Simulation summary

* Ge3 Si6 Sn1 (Imm2, no. 44), +3% (100) biaxial strain: Hartree-Fock (remark: doubtful) theoretical VBM–CBM gap 5.75 eV
* Nb5 S12 Ta1 Zr2 (P1, no. 1): DD-RSH-CAM theoretical VBM–CBM gap 0.98 eV
* Mg2 O3 Zn1 (P$\bar{6}$m2, no. 187), +1% (0001) biaxial strain: LMBJ theoretical VBM–CBM gap 4.02 eV
* L12 CrPt$_{3}$ (Pm$\bar{3}$m, no. 221): GGA-PBEsol theoretical VBM–CBM gap 0.00 eV
* C1 N2 Zn1 (R$\bar{3}$m, no. 166): DD-r2SCANH theoretical VBM–CBM gap 4.06 eV; vs experiment: C1 N2 Zn1 (I-42d): band gap 4.32 eV (indirect gap)
* 1T-SnSe$_{2}$, +1.5% axial strain in the [11$\bar{2}$0] direction: revM11 theoretical VBM–CBM gap 5.16 eV; vs experiment: unstrained SnSe2 (CdI2 type, P-3m1): band gap 1.03 eV (single crystal, 77 K, indirect, forbidden transitions, phonon energy ignored, optical absorption edge)
* Ga2 S1 Se1 Te1 (Cc, no. 9): HISS theoretical VBM–CBM gap 3.15 eV
* Ca1 N2 (I4/mmm, no. 139): GGA-PBEsol theoretical VBM–CBM gap 0.00 eV
* Ba1 N2 S2 Sr4 (C2/m, no. 12): AM05 theoretical VBM–CBM gap 0.89 eV
* Ba1 Ni3 (R$\bar{3}$m, no. 166), +1% axial strain in the [0001] direction: HSE06 hybrid DFT theoretical VBM–CBM gap 0.00 eV
* As1 Ga2 N1 (P3m1, no. 156), +0.5% (0001) biaxial strain: HISS theoretical VBM–CBM gap 0.00 eV
* Al1 As4 B3 (Cm, no. 8): B3LYP+SOC theoretical VBM–CBM gap 1.78 eV